Simulation summary

[DFT-r2SCAN] ZrSnPb2O6 [P4/mmm, #123] (remark: doubtful): hole mass (harmonic mean over directions) = 1.642 m_e
[WC] RuMn2C6N6 [P-31m, #162]: magnetic moment = 0.00 μB/atom
[MACE-MPA-0+D3(BJ) (machine-learned potential)] CO2 (carbon dioxide) [R-3c, #167]: volume = 16.2 Å³/atom [experiment: CO2 (Pa-3): volume = 14.82 Å³/atom (150 K, diffraction)]
[DFT-PBEsol] Zr4AsSe5 [C2/m, #12] (remark: without LO-TO splitting): highest zone-center phonon = 271 cm-1
[PET-OMat-S (machine-learned potential)] Ir3Te2 [R32, #155]: bulk modulus = 144 GPa
[DFT-PBEsol] InPd4Mn2P [R-3m, #166]: magnetic moment = 1.02 μB/atom
[r2SCAN-L] Sb4S3 [R-3m, #166]: density of states within about 0.4 eV of the Fermi level = 0.101 states/eV per atom
[TASK] C4F6 [R-3m], at 4.5 GPa: calculated band gap = 6.84 eV
[DFT-PBEsol] CrNi2Al [Fm-3m]: density of states within about 0.4 eV of the Fermi level = 1.000 states/eV per atom, spin polarisation near the Fermi level = 17.94 %, largest spin moment on one atom = 2.408 μB
[SevenNet-l3i5 (machine-learned potential)] Mg2YPO6 [R3] (remark: without LO-TO splitting): highest zone-center phonon = 744 cm-1
[sX-LDA] Ba2Sr2Se3Te [Pmmm], +2% biaxial strain in the (001) plane: calculated smallest direct gap = 2.292 eV
[WC] ZnAu2PdY4 [R-3m, #166], same cell size and shape as Y4PdCu2Zn: density of states within about 0.2 eV of the Fermi level = 0.601 states/eV per atom
[DFT-HSE06] KClF6 [R-3m, #166]: formation energy = -1.07 eV/atom
[SevenNet-0 (machine-learned potential)] PbS2 [I4/mcm]: volume = 24.4 Å³/atom
[DFT-r2SCAN] NbTa2Ti3Ge4 [Amm2, #38]: density of states within about 0.2 eV of the Fermi level = 0.335 states/eV per atom
[DFT-PBEsol] Pd2SnSeS2 [C2/m, #12]: volume = 19.3 Å³/atom
[AM05] Al6AgNiRu2 [Amm2, #38]: calculated band gap = 0.00 eV
[OFR2] Ga7P3AsSb3 [Imm2, #44]: density of states within about 0.4 eV of the Fermi level = 0.443 states/eV per atom
[PET-OMat-S (machine-learned potential)] Cu2InLuTe4 [P2/m, #10] (remark: without LO-TO splitting): highest zone-center phonon = 168 cm-1
[DFT-PBEsol] beta-barium metaborate, +2% [0001] uniaxial strain: volume = 13.8 Å³/atom [experiment: unstrained BaB2O4 (R3c): volume = 13.75 Å³/atom (98 K, diffraction)]
[r2SCAN+rVV10+SOC] CCl3F3Ge [C2/m, #12]: volume = 21.0 Å³/atom
[DFT-r2SCAN] Bi3NiCo2La9 [P-3m1, #164], -2.4% [1-100] uniaxial strain: lattice constant a = 7.455 Å, lattice constant c = 9.321 Å, density = 7.463 g/cm³, mean distance to the nearest neighbour = 2.843 Å, shortest distance from Co to its first shell of neighbours = 2.493 Å, longest distance from Co to its first shell of neighbours = 2.702 Å
[r2SCAN+rVV10] ScGe2BiTe5 [P3m1, #156], (0001) plane strained biaxially by -2%: strain normal to the (0001) plane = 1.537 %
[SCAN] Pb7SiC4 [P3m1, #156]: density of states within about 0.4 eV of the Fermi level = 0.299 states/eV per atom
[DFT (LDA)] SbGaO2S [P4mm, #99]: electron effective mass = 0.29 m_e
[rVV10] C11H6ClO3P [P-1], at 3 GPa: lowest optical phonon at the zone centre (negative if imaginary) = 52.87 cm⁻¹
[M06-2X] GaAl7P2As6 [Pm], +2% biaxial strain in the (100) plane, other dimensions held: calculated smallest direct gap = 4.126 eV
[DFT-r2SCAN] AgYO2 [R-3m, #166]: elastic constant C33 = 265.8 GPa, elastic constant C44 = 9.39 GPa, Poisson's ratio (Hill average) = 0.378
[DFT-r2SCAN] CrS2 (chromium disulfide), sheet (remark: not the ground state): magnetic moment = 0.70 μB/atom
[DFT-HSE06] Cs6TeSO8F2 [F-43m], +3% biaxial strain in the (111) plane: electron effective mass = 0.75 m_e
[TPSS] Gd2S3-type yttrium sesquioxide (remark: doubtful: it includes the strain energy of another functional's geometry): energy relative to the Ia-3 structure = 89.63 meV/atom
[PET-MAD-S 1.6 (machine-learned potential)] NbV2Si [Ama2], +0.5% biaxial strain in the (100) plane: volume = 14.1 Å³/atom